Computed values

| crystal | symmetry | system | functional | remark | result | expt. |
|---|---|---|---|---|---|---|
| CuGaSc | Imm2, #44 | - | r2SCAN | - | total magnetic moment per atom 0.0 μB per atom | - |
| Al3Rh | P63/mmc, #194 | - | r2SCAN | - | total magnetic moment per atom 0.0 μB per atom | - |
| BaMoO3 | P4/mmm, #123 | - | r2SCAN+U | - | current spin polarization P (maximized over direction) 0.0 %; largest altermagnetic band splitting 0.00 eV; mean altermagnetic band splitting 0.000 eV; E(lowest non-altermagnetic order) − E(lowest altermagnetic order) -96.8 meV per magnetic atom | - |
| Cl5GeK | P4/m, #83 | - | r2SCAN+rVV10 | - | volume 28 Å³ per atom | - |
| NbCuGa | Cmcm | - | r2SCAN | - | E_f -0.3 eV/atom | - |
| PoSeS | P3m1 | gap: HSE06, wavelength: 589, thickness: 500 | r2SCAN+rVV10 with independent particles and HSE06's gap, where absorption reaches 1 per μm | by direct transitions alone, 0.44 eV above the indirect gap | optical absorption edge taken at α = 1 μm⁻¹ 1.48 eV | - |
| CoCsF4 | P4/mmm, #123 | - | PBE | - | largest atom-resolved magnetic moment 2.85 Bohr magnetons; saturation magnetisation μ_0M_s 0.00 T; lowest energy among non-FM spin configurations, referenced to FM -208 meV per magnetic atom | - |
| Cl4Li2Mn | Imma, #74 | - | r2SCAN+U | - | E_f -1.9 eV/atom | - |
| rosiaite-type CaO6Sb2 | - | - | r2SCAN+U | - | volume 13 Å³ per atom | volume 13.27 Å³/atom (294 K, diffraction) |
| AsCuHY | P3m1, #156 | - | PBE | - | total magnetic moment per atom 0.0 μB per atom | - |
| O2Pt | C2/m, #12 | - | r2SCAN | - | E_f -0.6 eV/atom | O2Pt (phase not stated): formation enthalpy -133.98 kJ/mol (298 K) |
| As5LiO12 | P21/m, #11 | - | HSE06 | - | calculated energy gap 4.7 eV | - |
| FO2V | Pm, #6 | - | r2SCAN+U+rVV10 | - | volume 11 Å³ per atom | - |
| Cd3Mg2S5 | R3m, #160 | - | r2SCAN+rVV10 | - | E_f -1.1 eV/atom | - |
| Cs4NiPtSb4 | C2/m, #12 | - | r2SCAN | - | volume 39 Å³ per atom | - |
| alpha-INZr | - | - | r2SCAN | - | calculated energy gap 1.7 eV | - |